Calculated properties

formula  symmetry  system  method  remark  result  experiment
AgTiS2  R3m  -  SevenNet-l3i5 (machine-learned potential)  -  elastic constant C11 107.0 GPa; elastic constant C12 43.12 GPa; elastic constant C13 51.55 GPa; elastic constant C33 106.3 GPa; elastic constant C44 -365.4 GPa  -
hcp Al  P63/mmc  +0.5% biaxial strain in the (0001) plane  rVV10  -  volume per atom 16.6 A^3/atom  unstrained Al (Fm-3m): volume = 16.41 Å³/atom (diffraction)
Al4PSbAs2  I-4  +2.4% biaxial strain in the (110) plane, other dimensions held  r²SCAN  doubtful  average electron effective mass 0.22 m₀  -
moissanite-6H (SiC)  -  initial symmetry P63mc  GGA-PBE  -  volume per atom 10.5 A^3/atom  volume = 10.36 Å³/atom (6-layer polytype, diffraction)